## NiPd4Ru4 (space group I4/mmm, no. 139), +3% strain applied along the [001] axis
PBEsol results
V/N: 13.8 Å^3/atom

## CaSn3 (space group Pm-3m)
MACE-MPA-0 (machine-learned potential) results
V/N: 27.2 Å^3/atom
measured: volume = 26.49 Å³/atom (diffraction)

## CrCo2Se4 (space group C2/m)
r2SCAN results
V/N: 17.6 Å^3/atom

## AgIn8 (space group I4/mmm, no. 139), under 6 GPa
r2SCAN results
V/N: 22.6 Å^3/atom

## Mg2PbHg4Se7 (space group R3m), at 4 GPa
PBEsol results
V/N: 27.3 Å^3/atom

## chalcopyrite silver aluminum selenide (space group I-42d, no. 122), under biaxial strain of +1% in the (001) plane
AM05 results
V/N: 24.4 Å^3/atom
measured: unstrained AgAlSe2 (I-42d): volume = 23.83 Å³/atom (diffraction)

## B3Nb (space group R-3m, no. 166)
TM results
V/N: 8.9 Å^3/atom

## Hf2Se6Ti (space group C2/m, no. 12), +1% strain applied along the [010] axis
HSE06+D3 results
V/N: 24.6 Å^3/atom